Simulation summary

crystal  symmetry  case  method  remark  computed band gap [eV]  experiment
YInAl2N4  Pmmm  at 7.5 GPa  HSE06@PBE  -  2.33  -
PdPtSi2  #31  -3% biaxial strain parallel to (001), zero out-of-plane strain  DFT (LDA)  -  0.00  -
AlO3Sc  #167  under an applied pressure of 2.5 GPa  HSEsol  -  5.78  -
orthorhombic Ge2Mo  -  +1% axial strain in the [001] direction  DFT-PBE  -  0.00  unstrained Ge2Mo (phase not stated): band gap 0 eV (metallic, no gap)
AgBr2Cu  #160  -  PBE+D3(BJ)  -  0.38  -
GeSi7  #25  under an applied pressure of 4 GPa  DFT-PBE  -  0.44  -
Ga2STe  #123  -  DFT-PBE  -  0.00  -
AlLa2O6Sc  #123  -  HSE03  -  4.08  -
tausonite (O3SrTi)  -  -  GW (G0W0 from PBEsol)  -  3.44  band gap 3.2 eV (powder, photoelectrochemical photocurrent spectrum)
TaHfSe4  P-6m2  -  vdW-DF-cx  -  0.00  -
GaIn3Te4  -  2D sheet, ε_biax = -1.5% in plane  DFT-PBE  -  1.48  -
NiSb2  #58  +2.4% biaxial strain parallel to (001), zero out-of-plane strain  DFT-PBE  -  0.00  -
Ba4HfO6  R-3c  +1% biaxial strain in the (0001) plane  PBE0@PBE  -  5.34  -
Ge3N8Zr3  #146  +2.4% biaxial strain parallel to (0001), zero out-of-plane strain  DFT-PBEsol  -  0.89  -
Ge3N8Sn3  #146  (0001) plane strained biaxially by +1.6%  PBEsol+D3(BJ)  doubtful: the gap is so narrow that the bands may be crossed or inverted  0.14  -
Pt3Se8Zr  #12  +1.5% axial strain in the [001] direction  PBE+D3(BJ)  -  0.00  -